DFT results

- CdMnSnO4 [Imma, orthorhombic]: hybrid DFT (HSE06) theoretical least direct gap 0.75 eV, density 6.27 g/cm³, energy above competing phases -3 meV/atom
- BiIn2S4 [Imma, orthorhombic]: r2SCAN+rVV10 volume 26 Å³/atom
- rhombohedral Cr2Se3 [R-3, rhombohedral]: DFT (r2SCAN) largest atomic moment 3.03 μB, magnetisation 0.68 T, size of the spin polarisation at Fermi level 100 %, lead of parallel spins over the best other order 15 meV per magnetic atom; vs measured: ordered moment = 2.6 μB (for Cr, 6.5 K, quoted from the magnetic structure study of Adachi et al.)
- Ba2AgZn3 [Fmmm, orthorhombic], (1 1 1) surface: DFT (r2SCAN) surface energy 0.5 J/m2
- hexagonal Ta2N [P-31m, trigonal], (11-21) surface: DFT (r2SCAN) adsorption energy of F by r2SCAN -2.414 eV
- Ca16ScAl23O52 [I-4, tetragonal]: DFT (r2SCAN) density 2.60 g/cm³, energy above competing phases 50 meV/atom, cohesive energy 6.19 eV/atom
- MnHf15O32 [P1, triclinic]: DFT (r2SCAN) volume 11 Å³/atom
- γ-PtBi2: r2SCAN+D4 shear modulus 19 GPa, Young's modulus 51 GPa
- natisite-type Na2TiGeO5: DD-r2SCANH with spin-orbit coupling excess of the least direct gap over the band gap by DD-r2SCANH 0.19 eV
- AlTaO4 [C2/m, monoclinic], iron-on-aluminum substitution (FeAl): r2SCAN, against HSE06's band edges defect's donor level, below the conduction-band bottom 4.14 eV, defect's acceptor level, above the valence-band top 4.16 eV, defect's deepest level, from the nearer band edge 1.60 eV
- Zn3Al2Te6 [C2], neutral Te vacancy: r2SCAN+rVV10 change of the net moment by a vacancy 0.00 μB
- Sc3InN2 [P63/mmc, hexagonal], nitrogen self-interstitial (N_{i}): DFT (r2SCAN) binding energy of one added N atom 0.88 eV, volume that one added N atom takes up 10.6 Å³, change of the cell's net moment with one N atom added 0.00 μB
- LaMgGa [P-62m, hexagonal], (20-21) surface: DFT (r2SCAN) surface energy 1.1 J/m2
- Mg3HgTe4 [I-42m, tetragonal], (0 0 1) surface: r2SCAN+rVV10 surface energy 0.4 J/m2
- DyMn6Ge6 [P6/mmm, hexagonal], (10-10) surface, slab: large: RPBE adsorption energy of OH by RPBE -1.17 eV
- Bi2ZnO5 [Pbca, orthorhombic]: DFT (r2SCAN) electronic permittivity by r2SCAN 6.21